r2SCAN+rVV10 predicts that orthorhombic In₃AsSe₂I₂ (Imm2) (remark: or more) has a hole effective mass in the heaviest direction of 50 m_e. DFT-r2SCAN gives tetragonal BaCu₂Sb₂ (I4/mmm) an E_f of -0.54 eV/atom. a learned potential, on a structure that the potential relaxed and DFT didn't predicts that hexagonal Mg₂CuGa (P6₃/mmc) has a volume of the MLFF-optimized structure without DFT optimization of 17.32 Å^3/atom, a formation energy from a machine-learning potential on its own relaxed structure without DFT relaxation of -0.108 eV/atom and a ML-potential decomposition energy (negative if stable, structure relaxed by the potential and not by DFT) of 63 meV per atom. DFT-r2SCAN gives trigonal Cd₂GaTe₂I₃ (P3m1) a calculated E_gap of 0.46 eV. r2SCAN+rVV10, averaged at 300 K predicts that hexagonal W₂XeS₄ (P-6m2) has an average effective mass of holes of 1.14 m_e. r2SCAN+rVV10 gives Ag3VO4 (I-42m) a cell volume per atom of 14.9 Å^3/atom. Experimentally, Ag3VO4 (C2/c) has a volume of 14.58 Å³/atom (100 K, diffraction). r2SCAN, of the electrons alone, at long wavelengths gives rhombohedral PbTiO₃ (R3m) a linear birefringence of 0.148 and a refraction index of 2.600. When PbTiO3 (P4mm) is measured, the refractive index is 2.668 (ceramic, at 633 nm, 300 K, ellipsometry). PBEsol, from the optical spectrum gives cubic CuSb₂ (Pa-3) (wavelength: 633, thickness: 10) a ħω_p (Drude) of 5.47 eV.